PBE0 gives NaRb2CsF4 in Imm2 a computed direct gap E_g,dir of 7.655 eV.
DFT-HSE06 predicts that RhRbCs2F6 in R-3 ([11-20]–[0001] shear strain: +2.25%) has a computed direct gap E_g,dir of 4.716 eV.
TM predicts that Zn4Cd3Se7 in R3m (-2% (0001) biaxial strain) has a computed direct gap E_g,dir of 0.846 eV.
MGGAC predicts that monoclinic Ga2S3 in Cc has a computed direct gap E_g,dir of 2.975 eV. As measured, Ga2S3 (Cc) has a band gap of 3.05 eV (monoclinic, single crystal, 300 K, thermoreflectance).
DFT-HSE06 gives LuCsSTe in R3m (at the lattice parameters of CsLaSTe) a computed direct gap E_g,dir of 2.658 eV.
LMBJ gives BeS in P4_2/mnm (ε_biax = +4.5% in the (001) plane, all other strains zero) a computed direct gap E_g,dir of 5.305 eV.
DFT-PBEsol gives Ga2AlN3 in P3m1 (+1% uniaxial strain along [0001]) a computed direct gap E_g,dir of 2.207 eV. Measurements on Ga2AlN3 (alloy, P63mc) find a band gap of 4.09 eV (film, photoluminescence peak).
B3LYP gives Hf2GeS4Se2 in Cm (under uniaxial strain of -0.5% in the [010] direction) a computed direct gap E_g,dir of 1.686 eV.
DD-RSH-CAM gives BiScKCsSe4 in P2/m a computed direct gap E_g,dir of 2.817 eV.
DD-PBE0+SOC gives TlF in P4/nmm (external pressure of 1 GPa) a computed direct gap E_g,dir of 4.041 eV.
DFT-r2SCAN predicts that InAuZr in F-43m has a computed direct gap E_g,dir of 0.762 eV.
DFT-HSE06 gives chalcopyrite AgAlSe2 in I-42d (at 2 GPa) a computed direct gap E_g,dir of 2.410 eV. Experiment gives AgAlSe2 (chalcopyrite, I-42d) at ambient pressure a band gap of 2.55 eV.